PET-MAD-S 1.6 (machine-learned potential) gives ZnSiN2 (P3m1) an average volume per atom of 10 Å³/atom.

r2SCAN+D3(BJ)-ATM predicts that baddeleyite-type HfO<sub>2</sub> has an average volume per atom of 11 Å³/atom. Experiment gives HfO2 (P21/c) a volume of 11.53 Å³/atom (diffraction).

MACE-MPA-0 (machine-learned potential) gives Al3 Cu2 O8 Sc1 (R-3m, No. 166) an average volume per atom of 10 Å³/atom.

HSE06 predicts that Mg4SnSiO8 (P3m1) has a theoretical band gap of 4.7 eV.

PBE predicts that chalcostibite CuSbS<sub>2</sub> has a theoretical band gap of 0.8 eV. Experimentally, it has a band gap of 1.5 eV (direct, p-type).

SevenNet-l3i5 (machine-learned potential) predicts that ordered Mg<sub>0.5</sub>Cd<sub>0.5</sub>SnSe<sub>2</sub> (Cmmm, No. 65) (uniaxial strain ∥ [001]: +1.6%, transverse dimensions constant) has an elastic strain energy of 1.627 meV per atom and a uniaxial stress σ (positive in tension) of 1.287 GPa.

PBE gives Fe2PtNi (Cmmm) a magnetization M of 1.6 μ_B/atom.

WC predicts that a nanosheet of C1 Nb2 O2 has a near-Fermi-level density of states (DOS, window half-width ≈ 0.2 eV) of 0.199 states/eV per atom.